{"compound": "NbFePb2O6", "space_group": "No. 225", "system": "under uniaxial strain of +1.6% in the [110] direction", "method": "HSE06", "remark": "not the ground state", "net magnetic moment [μB per atom]": 0.5}
{"compound": "ErAuAg", "space_group": "I4mm", "method": "GGA-PBEsol", "net magnetic moment [μB per atom]": 0.9}
{"compound": "CaCrRh2", "space_group": "P4/mmm", "method": "PBEsol+SOC", "net magnetic moment [μB per atom]": 0.5}
{"compound": "MoRu6Co3", "space_group": "P3m1", "system": "+2% biaxial strain in the (10-10) plane", "method": "r²SCAN", "net magnetic moment [μB per atom]": 0.6}
{"compound": "Co3Mn2Ge", "space_group": "No. 164", "system": "at a pressure of 6 GPa", "method": "GGA-PBEsol", "net magnetic moment [μB per atom]": 1.5}
{"compound": "Pd3CoFe4", "space_group": "No. 123", "method": "GGA-PBEsol", "net magnetic moment [μB per atom]": 1.8}
{"compound": "quaternary Heusler CoFeCrGe", "space_group": "No. 216", "system": "+1.6% (001) biaxial strain", "method": "GGA-PBEsol", "net magnetic moment [μB per atom]": 0.8, "observed": "unstrained CoFeCrGe (F-43m): saturation moment per atom 0.7625 μB (polycrystal, 1.8 K, VSM)"}
{"compound": "Np2Te5", "space_group": "No. 137", "system": "under uniaxial strain of +1.5% in the [110] direction", "method": "HSE06", "net magnetic moment [μB per atom]": 1.0}
{"compound": "FeSeO4", "space_group": "No. 63", "method": "PBEsol+SOC", "remark": "not the ground state", "net magnetic moment [μB per atom]": 0.6}
{"compound": "Fe-langasite Fe3Sr3Si2SbO14", "system": "all spins aligned parallel", "method": "HSE06", "net magnetic moment [μB per atom]": 0.7}
{"compound": "V5Ge3", "space_group": "No. 193", "system": "under biaxial strain of +3% in the (0001) plane, other dimensions fixed", "method": "r²SCAN", "remark": "doubtful", "net magnetic moment [μB per atom]": 0.3}
{"compound": "CoFeMn2C4", "space_group": "No. 82", "method": "HSE06", "net magnetic moment [μB per atom]": 0.6}
{"compound": "V2OH2F2", "space_group": "No. 15", "system": "strained +1.2% in shear between [010] and [001]", "method": "r2SCAN+rVV10", "net magnetic moment [μB per atom]": 0.6}
{"compound": "AlCr4CuSe8", "space_group": "No. 216", "system": "+2% strain along the [110] axis, no transverse cell relaxation", "method": "HSE06", "net magnetic moment [μB per atom]": 0.9}
{"compound": "NiPtCoFe", "space_group": "No. 47", "system": "+0.5% (001) biaxial strain", "method": "r²SCAN", "net magnetic moment [μB per atom]": 1.5, "observed": "unstrained NiPtCoFe (alloy, Fm-3m): saturation moment per atom 1.452 μB (50 K, isothermal magnetization)"}
{"compound": "AlB2-type CrB2", "system": "+1.5% (0001) biaxial strain", "method": "BEEF-vdW", "net magnetic moment [μB per atom]": 0.5}
{"compound": "Al4CoRu5", "space_group": "No. 123", "method": "BEEF-vdW", "net magnetic moment [μB per atom]": 0.3}
{"compound": "NiFe", "space_group": "No. 166", "method": "rMS-RPBEl", "net magnetic moment [μB per atom]": 1.7, "observed": "Fe0.5Ni0.5 (alloy, Fm-3m): saturation moment per atom 1.65 μB (magnetisation)"}
{"compound": "VAg3Se4", "space_group": "No. 44", "method": "GGA-PBEsol", "net magnetic moment [μB per atom]": 0.1}
{"compound": "Al3TiN4", "space_group": "No. 221", "system": "same cell size and shape as Al3InN4", "method": "HSEsol", "net magnetic moment [μB per atom]": 0.1}
{"compound": "CrMgRbCl6", "space_group": "No. 149", "system": "same cell size and shape as RbMgCrBr6", "method": "LDA", "net magnetic moment [μB per atom]": 0.3}
{"compound": "TiMn2ZnO6", "space_group": "No. 146", "method": "LDA", "net magnetic moment [μB per atom]": 0.2}
{"compound": "MnCa2I6", "space_group": "No. 162", "method": "CAM-B3LYP", "net magnetic moment [μB per atom]": 0.6}
{"compound": "C12H20CoN2O12", "space_group": "C2/m", "method": "r2SCAN+SOC", "net magnetic moment [μB per atom]": 0.1}